| compound | symmetry | case | functional | remark | result | lab value |
|---|---|---|---|---|---|---|
| K2HfTe3 | C2/m | - | r²SCAN | - | mass per unit volume 5.02 g cm⁻³; formation energy ΔEcp relative to the most competing phases -16 meV atom⁻¹; cohesive energy of the solid 3.67 eV/atom | - |
| ordered Cd0.5Zn0.5SiP2 | No. 82 | - | r²SCAN | - | high-frequency dielectric constant ε∞ (r2SCAN) 9.62 | - |
| Sc2Sr3O5Br2 | No. 139 | - | HSE06+D3 | - | theoretical Eg 5.9 eV | - |
| Na2AsTe3 | No. 14 | - | r²SCAN+rVV10 | - | volume 33 Å³/atom | - |
| Pd2AgSi4 | R-3m | - | r²SCAN | - | theoretical Eg 0.0 eV | - |
| HoBr2F | No. 194 | - | HSE | 4f levels left out | theoretical lowest direct bandgap 5.06 eV | - |
| Ga2MgGeN4 | No. 31 | - | Meep, on r²SCAN with the gap of HSE06 | - | metalens zone efficiency at 532 nm 40.1 % | - |
| BeCdS2 | No. 33 | - | HSE | - | theoretical Eg 3.6 eV | - |
| Ga4Te | No. 87 | - | GGA-PBEsol | - | total magnetic moment per atom 0.0 μ_B/atom | - |
| chalcopyrite magnesium germanium arsenide | - | - | r²SCANh | - | theoretical Eg 1.7 eV | - |
| Bi6Ba6O17 | No. 71 | - | G₀W₀@r²SCAN | - | quasiparticle band narrowing at the Fermi energy (G₀W₀ on top of r²SCAN) -7 %; G0W0 occupied bandwidth (r2SCAN starting point) 6.92 eV; Z(EF) from r2SCAN-based G0W0 0.664 | - |
| Al2ZnGeN4 | No. 121 | - | r²SCAN | - | κ_lat along the a axis at 300 K from the phonon Boltzmann equation in r2SCAN 81.85 W/mK; lattice thermal conductivity along the b axis at 300 K (BTE, r2SCAN) 81.85 W/mK; κL along c at 300 K (r2SCAN-BTE) 73.64 W/mK; r2SCAN BTE mean free path Λ50 at 50% thermal conductivity accumulation at 300 K 333.7 nm; direction-averaged phonon thermal conductivity of the isotopically pure crystal at 300 K from the Boltzmann transport equation with r2SCAN 86.67 W/mK; four-phonon contribution to the total scattering rate of heat-carrying phonons at 300 K (BTE, r2SCAN) 3.0 % | - |
| CuMgInTe3 | C2221 | temperature: 300 | HSE | - | largest principal value of the lattice thermal conductivity tensor at 300 K (HSE06, phonon BTE) 6.79 W/mK; directionally averaged lattice thermal conductivity κL of the isotopically pure crystal at 300 K from the HSE06 phonon BTE 6.13 W/mK; Γ_4ph/Γ_total of heat-carrying modes (300 K, BTE, HSE06) 17.0 %; phonon mean free path at 50% cumulative lattice thermal conductivity at 300 K (BTE, HSE06) 157.3 nm; lattice thermal conductivity κa at 300 K (Boltzmann transport, HSE06 hybrid functional) 4.98 W/mK; κL along b at 300 K (BTE, HSE06) 6.33 W/mK | - |
| 2H-NbSe2 | P63/mmc | - | rev-vdW-DF2 | - | volume 22 Å³/atom | volume = 21.44 Å³/atom (diffraction) |
| NiYGe | No. 62 | - | r²SCAN | - | formation energy -0.8 eV/atom | - |
| Cr2BiYO8 | No. 22 | - | r²SCAN+U | - | incompressibility 127 GPa | - |
| Ni4Ca3Si4 | No. 71 | (114) slab, non-spin-polarized | r²SCAN | - | workfunction 3.8 eV | - |
| Pt4Ir5 | No. 139 | (211) slab | r²SCAN | - | workfunction 5.2 eV | - |
| Cr2YSbO8 | No. 4 | - | Meep, on r²SCAN+U with the gap of HSE06 | - | wire-grid polarizer extinction ratio at 365 nm 4.2 dB; WGP transmission T (λ = 365 nm) 88 % | - |
| SnMgNa2Te4 | No. 5 | - | r²SCAN | - | high-frequency dielectric constant ε∞ (r2SCAN) 6.61 | - |
| LaAsP4 | No. 11 | - | phonons at Γ and the response to a field (r²SCAN) | - | static dielectric constant εs (AMSET input) 14.1; effective polar optical phonon energy 22 meV | - |
| CuPt2Se4 | Fd-3m | temperature: 300 | Boltzmann equation in r²SCAN+rVV10 | - | average relative linewidth ⟨Γ/ω⟩ at 300 K from the r2SCAN phonon Boltzmann equation 1.42 %; r2SCAN BTE coherent share of κ_lat at 300 K 2.88 % | - |
| ZnLa2BaO5 | No. 140 | - | HSE | - | theoretical lowest direct bandgap 4.94 eV; mass per unit volume 6.76 g cm⁻³; formation energy ΔEcp relative to the most competing phases 11 meV atom⁻¹ | - |
| AlZn2CuTe4 | No. 121 | - | a thermal average over PBEsol's bands (fitted to HSE06's) | - | electron conductivity mass m*c from the HSE06 band structure 0.143 m₀ | - |